formula & symmetry & system & functional & remark & electron affinity [eV] & expt. \\
\hline
Al2 In1 N4 Y1 & R3m, #160 & (11-20) face, thickness t = 6.3 Å & GGA-PBEsol & - & 3.76 & - \\
ordered Mg$_{0.5}$Zn$_{0.5}$O & C2/m, #12 & (010) face, thickness t = 4.5 Å & HSE & doubtful: the step to a band edge, which was taken from another method's bands, may not hold here & 3.55 & - \\
Cd2 Se3 Zn1 & I-4m2, #119 & (100) face, thickness t = 8.5 Å & PBE+D3(BJ) & - & 4.14 & - \\
zirconium dioxide & P4$_{2}$/nmc, #137 & (100) face, thickness t = 7.2 Å & PBE0@PBE & - & 1.45 & ZrO2 (phase not stated): electron affinity = 2.07 eV \\
rubidium fluorosilicate & Fm-3m, #225 & (110) face, thickness t = 9.1 Å & GGA-PBE & - & 1.63 & - \\
Sb2 Sc2 Se1 Te5 & Cm, #8 & two-dimensional (2D) nanosheet, 1 monolayer & PBE+D3(BJ) & doubtful & 4.71 & - \\
potassium chloride & - & (110) face, thickness t = 6.8 Å & PBE+D3(BJ)-ATM & - & 1.53 & KCl (Fm-3m): electron affinity = 0.4 eV \\
rutile titania & - & (100) face, thickness t = 9.2 Å & GGA-PBE & - & 5.34 & TiO2 (rutile, P42/mnm): electron affinity = 4 eV (single crystal, derived from Au barrier height, assuming effective mass 9 m0, Au Schottky barrier) \\
rock-salt LiCl & Fm-3m & (001) surface, 7.7 Å film & LAK & - & 0.81 & - \\
anosovite-type tantalum(V) nitride & - & (001) face, thickness t = 5.1 Å & DFT-LDA & - & 4.63 & - \\
ordered Hf$_{0.5}$Ti$_{0.5}$O$_{2}$ & I-4m2, #119 & (100) face, thickness t = 7.8 Å & HSE & - & 3.20 & - \\
Ge1 Si3 Sn2 & Imm2, #44 & (100) face, 8.2 Å slab, dangling bonds saturated with H & GGA-PBEsol & - & 3.63 & - \\
HgZnSe2 & P3m1 & (11-20) surface, 8.5 Å film & GGA-PBE & - & 4.48 & - \\
ordered Mg$_{0.75}$Zn$_{0.25}$S & P4/mmm, #123 & (110) face, thickness t = 10.2 Å & DFT-LDA & - & 4.06 & - \\
As1 Ga1 In1 P1 & P3m1, #156 & (11-20) face, thickness t = 4.1 Å & r2SCAN+D3(BJ) & - & 3.63 & - \\
N2 Na3 O6 P1 & Imm2, #44 & (010) face, thickness t = 15.7 Å & r²SCAN & - & 2.84 & - \\
zinc blende mercuric telluride & - & (110) face, thickness t = 4.7 Å & optB88-vdW & - & 3.74 & HgTe (F-43m): electron affinity = 5.5 eV \\
chalcopyrite silver indium diselenide & I-42d, #122 & (110) face, thickness t = 4.3 Å & r²SCAN & - & 3.89 & - \\
3R-gallium(II) selenide & - & two-dimensional (2D) nanosheet, 4 monolayers & PBE+D3(BJ) & doubtful & 4.05 & GaSe (phase not stated): electron affinity = 3.35 eV \\
orthorhombic germanium monoselenide & - & two-dimensional (2D) nanosheet, 4 monolayers & PBE0@PBE & - & 3.22 & GeSe (Pnma): electron affinity = 4.27 eV (ionisation energy less the band gap) \\
strontium sulphide & - & slab cut parallel to the (001) plane, about 12 Å thick, with barium in place of the outermost strontium & PBE0@PBE & - & 0.95 & - \\
alpha-cristobalite-like carbon dioxide & - & (001) face, thickness t = 9.9 Å & r²SCAN & - & 3.18 & - \\
Bi2Sb4Se6Te3 & C2/m & sheet, 1 layer & PBE0@PBE & - & 4.25 & - \\
As1 Hg2 I1 & R3m, #160 & (11-20) face, thickness t = 6.7 Å & r²SCAN & - & 3.70 & - \\
IGZO & R3m, #160 & (11-20) face, thickness t = 8.2 Å & GGA-PBEsol & - & 4.53 & - \\
β-Si3N4 & P63/m & (0001) surface, 7.3 Å film & r²SCAN & - & 3.64 & Si3N4 (amorphous): electron affinity = 2.1 eV \\
MgHg2Te3 & I-4m2 & (100) surface, 6.9 Å film & GGA-PBEsol & - & 3.98 & - \\
boron subphosphide & R-3m, #166 & (0001) face, thickness t = 7.9 Å & HSE & - & 3.83 & - \\
MnVO4 & Pmn21 & (100) surface, 8.6 Å film & GGA-PBE & - & 5.46 & - \\
Al2 As5 Ga2 In1 & Cm, #8 & (010) face, thickness t = 4.1 Å & PBE+D3(BJ) & - & 3.64 & - \\
chromium thiophosphate & C2/m, #12 & two-dimensional (2D) nanosheet, 2 monolayers & rev-vdW-DF2 & - & 5.25 & - \\
InAlNSb & R3m & (11-20) surface, 3.9 Å film & GGA-PBE & - & 3.73 & - \\